Relaxed structures from a DFT study of Si on Sc's site in Sc2O3 (Ia-3)

They can include metastable forms and reference structures, such as a clean host or a free molecule. Learned potentials proposed many of the starting structures, and made any amorphous part.

A periodic cell (O48Sc31Si, charge +1), relaxed in r2SCAN with forces of up to 0.11 eV/Å left:
80
Lattice="0 0 -9.8336 0 9.8336 0 9.8336 0 0" pbc="T T T"
Sc 0.037 0.027 -9.809
Sc 7.36 2.096 -9.824
Sc 2.42 2.776 -9.801
Sc 4.918 4.888 -9.823
Sc 9.828 4.926 -9.819
Sc 7.387 7.02 -9.814
Sc 2.515 7.718 -9.811
Sc 4.908 9.766 -9.803
O 6.289 3.592 -8.873
O 1.401 6.231 -8.869
O 8.521 8.547 -8.879
O 4.132 8.271 -8.714
O 3.294 1.054 -8.589
O 8.885 1.39 -8.527
O 0.928 3.53 -8.537
O 5.888 6.257 -8.533
O 6.172 0.921 -8.43
O 3.617 3.901 -8.421
O 8.563 5.865 -8.407
O 1.512 9.003 -8.274
Sc 4.893 2.416 -7.676
Sc 0.035 7.378 -7.697
Sc 2.112 4.908 -7.365
Sc 7.021 4.897 -7.372
Sc 7.726 9.821 -7.368
Si 2.625 0.114 -7.273
Sc 4.898 7.382 -7.096
Sc 9.82 2.473 -7.029
O 1.383 0.885 -6.399
O 8.534 3.954 -6.299
O 3.62 5.901 -6.316
O 6.169 8.88 -6.31
O 3.863 1.323 -6.221
O 5.821 3.48 -6.191
O 0.926 6.288 -6.191
O 8.884 8.431 -6.195
O 3.278 8.721 -6.225
O 1.379 3.608 -5.853
O 6.304 6.186 -5.857
O 8.479 1.273 -5.849
Sc 4.901 0.017 -4.937
Sc 2.455 2.124 -4.882
Sc 7.371 2.795 -4.907
Sc 4.913 4.931 -4.913
Sc 9.818 4.907 -4.9
Sc 2.42 7.047 -4.949
Sc 7.354 7.702 -4.915
Sc 9.821 9.802 -4.899
O 6.279 1.267 -4.012
O 3.52 3.629 -3.965
O 8.437 6.202 -3.956
O 1.409 8.544 -3.969
O 0.928 1.385 -3.651
O 3.953 6.338 -3.654
O 8.886 3.511 -3.616
O 5.825 8.444 -3.642
O 3.623 0.932 -3.531
O 6.197 3.965 -3.52
O 1.292 5.866 -3.536
O 8.547 8.892 -3.524
Sc 4.91 2.447 -2.793
Sc 9.831 7.37 -2.779
Sc 2.795 4.912 -2.451
Sc 7.017 9.826 -2.452
Sc 7.714 4.906 -2.444
Sc 2.113 9.825 -2.45
Sc 9.823 2.454 -2.103
Sc 4.914 7.363 -2.107
O 8.561 0.916 -1.369
O 1.292 3.963 -1.363
O 6.201 5.845 -1.375
O 3.632 8.899 -1.415
O 5.849 1.375 -1.283
O 3.952 3.473 -1.255
O 8.892 6.304 -1.274
O 0.944 8.447 -1.236
O 3.521 6.179 -0.952
O 1.413 1.288 -0.944
O 8.439 3.619 -0.924
O 6.327 8.542 -0.935
